orthorhombic CuAgS [Cmcm, No. 63], under biaxial strain of -1% in the (001) plane by r2SCAN → cell volume per atom 18 Å³/atom; vs experimental value: unstrained CuAgS (Cmcm): volume = 18.00 Å³/atom (diffraction)
geikielite (TiMgO₃) [R3̄, No. 148], ordering with R3̄ symmetry, 25% of pairs unlike by MACE-MPA-0 (machine-learned potential) → cell volume per atom 11 Å³/atom; vs experimental value: TiMgO3 (R-3): volume = 10.26 Å³/atom (diffraction)
SbSeI [Pnma], +2.25% biaxial strain in the (001) plane by LDA → cell volume per atom 30 Å³/atom; vs experimental value: unstrained SbSeI (Pnma): volume = 31.15 Å³/atom (diffraction)
FeRh3Al2 [P4/mmm], -0.8% biaxial strain in the (001) plane by LDA → cell volume per atom 13 Å³/atom
tetragonal Pd₂Ta₃ [I4/mmm, No. 139], under biaxial strain of -1.5% in the (100) plane by r2SCAN → cell volume per atom 17 Å³/atom
Mg4Rh2IrAu [R-3m] by SevenNet-0 (machine-learned potential) → cell volume per atom 16 Å³/atom
WCoSi [F-43m] by PBEsol → cell volume per atom 14 Å³/atom
trigonal Y₃P₂Bi [P3̄m1, No. 164] by PBEsol → cell volume per atom 24 Å³/atom